Simulation summary

[GFN1-xTB (tight binding)] rock-salt PbTe [Fm-3m, no. 225], (001)-plane biaxial strain: -1%: volume = 29.5 Å³/atom; vs experiment: unstrained PbTe (Fm-3m): volume = 29.18 Å³/atom (diffraction)
[PET-MAD-S 1.6 (machine-learned potential)] GeSi3 [R3m]: volume = 20.8 Å³/atom
[PET-OMAD-S (machine-learned potential)] AlTi3HfN3 [P-6m2, no. 187]: volume = 11.7 Å³/atom
[PBE] β-Li3PO4 [Pmn21], +0.75% biaxial strain in the (100) plane: volume = 10.0 Å³/atom; vs experiment: unstrained Li3PO4 (Pmn21): volume = 9.72 Å³/atom (diffraction)
[PBEsol] IrRu [P4/mmm, no. 123], (001)-plane biaxial strain: +2.25%: lattice constant a = 2.744 Å, lattice constant c = 3.737 Å, density = 17.31 g/cm³, mean distance to the nearest neighbour = 2.694 Å, shortest distance from Ru to its first shell of neighbours = 2.694 Å, longest distance from Ru to its first shell of neighbours = 2.744 Å
[PET-OMAD-S (machine-learned potential)] GaB3N2Sb2 [P3m1, no. 156]: volume = 13.2 Å³/atom
[PBE] ordered AlSe0.5S0.5 [Pmn21, no. 31]: computed band gap = 1.74 eV
[LDA] ordered Cd0.5Hg0.5S [R-3m, no. 166]: volume = 19.4 Å³/atom